chromium tantalate in P2/c by r²SCAN -> shear elastic modulus 100 GPa, Young's modulus E 262 GPa; vs observed: CrTaO4 (alloy, P42/mnm): shear modulus = 107 GPa, Young's modulus = 268 GPa
Re$_{12}$B$_{18}$H in P31m, spin-unpolarized by r²SCAN -> mean atomic volume 9 Å^3/atom
Sc$_{2}$Nb$_{5}$Ga$_{3}$Al$_{20}$ in Amm2 by r²SCAN -> E$_{form}$ -0.4 eV/atom
HfTi$_{2}$Ru$_{2}$Ir(11$\bar{2}$0) in P$\bar{3}$m1, sites: 2 by RPA, on RPBE's structures -> E$_{ads}$^RPA(CO) -1.84 eV
CoNiSi$_{4}$ in P4/mmm by r²SCAN -> shear elastic modulus 88 GPa, Young's modulus E 228 GPa
Li2MgSiTe2Se2 in Pc by r²SCAN -> E$_{form}$ -0.9 eV/atom
PdIn3 in Cmcm by revTPSS -> E$_{form}$ -0.3 eV/atom
Ge$_{28}$Sb$_{3}$(10$\bar{1}$1) in R3m by r2SCAN+rVV10 -> surface formation energy 1.1 J/m^2
ordered NiGa$_{0.5}$Al$_{0.5}$ in Fm$\bar{3}$m by r²SCAN -> calculated density 7.54 g/cm³, E$_{compound}$ − E$_{competing}$ phases 22 meV per atom, cohesive energy 4.44 eV/atom, Fermi-level density of states 0.40 per eV per atom
Cs$_{2}$Rb$_{3}$Sr$_{2}$Ta$_{2}$O$_{8}$F$_{3}$ in C2 by r²SCAN -> shear elastic modulus 15 GPa, Young's modulus E 39 GPa
SrCa(SO4)2 in Pmmn, gap: HSE06, wavelength: 589, thickness: 500 by r2SCAN with independent particles and HSE06's gap, where absorption reaches 1 per μm (remark: 0.99 eV above the gap) -> E(α = 1 μm⁻¹) 8.79 eV
BaRuO3 in Cmcm by r²SCAN -> calculated density 5.18 g/cm³, cohesive energy 5.14 eV/atom
Mn$_{2}$Co$_{3}$Ge in P$\bar{3}$m1 by r²SCAN -> E$_{form}$ -0.2 eV/atom
Zr$_{2}$N$_{2}$Te in C2/c, elements: metals by r2SCAN+rVV10 (remark: another defect is cheaper) -> lowest antisite pair formation energy 11.25 eV
Ag2BeGeS4 in Pmn21, P on S's site by r2SCAN, against HSE06's band edges -> donor ionization energy 1.64 eV, dopant acceptor ionisation energy from the valence-band edge 1.44 eV, depth of the defect's deepest level from the nearer band edge 0.66 eV
Pd$_{7}$PtIn$_{2}$Al$_{2}$ in Pm by r2SCAN+rVV10 -> E$_{form}$ -0.7 eV/atom
Ta$_{2}$WMo$_{2}$O$_{14}$(0001) in R$\bar{3}$m by r2SCAN+rVV10 -> E$_{vac}$ − E$_{VBM}$ 8.8 eV
La2AlVO6 in C2/m by r2SCAN+U -> mean atomic volume 12 Å^3/atom
Ti(SO$_{4}$)(SeO$_{3}$) in P$\bar{3}$ by r2SCAN+rVV10 -> bulk modulus B 35 GPa
K$_{2}$SrBr$_{4}$ in Pbam by r²SCAN -> bulk modulus B 16 GPa
CsSr$_{2}$LaRu$_{4}$Ir$_{4}$Si$_{4}$As$_{4}$ in P4mm by r²SCAN -> mean atomic volume 20 Å^3/atom
Cu6Sn5 in C2/c, (31-4) surface by RPBE -> surface formation energy 0.6 J/m^2
Be$_{8}$BCl$_{3}$F$_{16}$ in P2 by HSE06 -> calculated E$_{g}$ 6.4 eV
Hf$_{6}$OsSb$_{2}$ in P$\bar{6}$2m by PBEsol -> shear elastic modulus 63 GPa, Young's modulus E 164 GPa